Q: What does TPSS give for tetragonal lanthanum vanadate?
A: The calculated energy band gap is 3.26 eV.
Experimentally, LaVO4 (monoclinic monazite, P21/c) has a band gap of 3.4 eV (powder, 300 K, diffuse reflectance).

Q: What does r²SCAN give for ZrTi₆N₇ (space group C2/m) (+1.6% biaxial strain in the (001) plane)?
A: The lattice parameter a is 13.48 Å, the b is 3.082 Å, the c-axis length is 7.401 Å, the mass per unit volume is 5.570 g cm⁻³, the average nearest-neighbor distance ⟨dNN⟩ is 2.120 Å and the minimum distance from Ti to its nearest neighbors is 2.082 Å.

Task: estimate the GGA-PBE result for kesterite CZTS (+4.5% uniaxial strain along [100], other dimensions held).
Answer: average nearest-neighbor distance ⟨dNN⟩ 2.381 Å, minimum distance from Zn to its nearest neighbors 2.403 Å and maximum first-shell bond length around zinc 2.405 Å

Q: What does r2SCAN+D3(BJ) give for CuO₂ (copper peroxide) (space group Cmcm) (at 10 GPa)?
A: The maximum first-shell bond length around copper is 1.999 Å and the volumetric change is -5.718 %.